When spinel CuCr2Se4 is calculated with PET-OMat-S (machine-learned potential), the ΔEf is -0.48 eV atom⁻¹. We ran WC on VHfCN [R3m, #160] (remark: doubtful: it includes the strain energy of another functional's geometry) and found that its ΔEf is -1.13 eV atom⁻¹. When Ru4GeSi3 [R3, #146] (uniaxial strain ∥ [0001]: +2.4%, transverse dimensions constant) is calculated with HSE06@PBE (remark: doubtful: the step to a band edge, which was taken from another method's bands, may not hold here), the calculated band gap is 0.27 eV. We ran DFT (r2SCAN) on titanium tungsten oxide (TiWO5) [Pmn2_1, #31] (shear strain of +2.25% between the [010] and [100] directions) and found that its average nearest-neighbor distance is 1.808 Å, its minimum first-shell distance around Ti is 1.704 Å and its longest center-to-vertex distance in the Ti coordination polyhedron is 1.704 Å. We ran PET-MAD-S 1.6 (machine-learned potential) on SrGa2In2 intermetallic [Imm2, #44] and found that its lowest zone-centre optic mode frequency (negative when imaginary) is 22.43 cm^-1. When magnesium zinc oxide (Mg4Zn3O7) [Cm, #8] (-3% axial strain in the [001] direction) is calculated with DFT (LDA), the mh* (harmonic average over directions) is 1.320 m0. Measurements on unstrained CdF2 (Fm-3m) find a band gap of 8.0 eV (approximate value). We ran DFT (r2SCAN) on fluorite cadmium(II) fluoride [Fm-3m, #225] (in the unit cell of CaF2) and found that its calculated band gap is 3.68 eV. Experiment gives unstrained CuI (F-43m) a static permittivity of 6.5 (experimental value quoted from Hanson et al.). We ran DFT (PBE) on wurtzite copper iodide [P6_3mc, #186] (+1% axial strain in the [0001] direction) (remark: doubtful) and found that its static k value is 7.7. We ran GFN1-xTB (tight binding) on Ga5P2As2Sb [Cm] (-3% biaxial strain in the (001) plane) and found that its volume per atom is 23.4 Å³ per atom. When Sn4SiGe3 [Cm] (+1.5% biaxial strain in the (001) plane) is calculated with PET-OMAD-S (machine-learned potential), the ΔE vs. the undeformed cell is 3.336 meV per atom and the mean in-plane stress σ∥ (positive = tensile) is 1.248 GPa. When Ni4GeSi3 [Pm] (+3% biaxial strain in the (001) plane, other dimensions held) is calculated with DFT (PBE), the average nearest-neighbor distance is 2.338 Å, the minimum first-shell distance around Ni is 2.311 Å and the longest center-to-vertex distance in the Ni coordination polyhedron is 2.900 Å. We ran PBE+D3(BJ) on HfZr2S5Se [P3m1, #156] (shear strain of +2.25% between the [1-100] and [11-20] directions) (remark: doubtful: the gap is so narrow that the bands may be inverted) and found that its mh* (harmonic average over directions) is 0.293 m0. When NaLiNb2O6 [R3] (-1% biaxial strain in the (11-20) plane) is calculated with DFT (PBEsol) (remark: doubtful), the mh* (harmonic average over directions) is 2.718 m0. When TaW6 [I4/mmm] is calculated with GFN1-xTB (tight binding) (remark: without LO-TO splitting), the ω_max(Γ) is 215 cm^-1. When Au2ZnGeS4 [I-42m, #121] (in the unit cell of Au2ZnSnS4) is calculated with mBJ, the calculated Eg^dir is 0.418 eV. We ran PET-OMat-S (machine-learned potential) on FePtPdNi intermetallic [Pmmm, #47] (+2.4% biaxial strain in (010), no Poisson relaxation) and found that its ΔE vs. the undeformed cell is 17.80 meV per atom and its mean in-plane stress σ∥ (positive = tensile) is 8.436 GPa.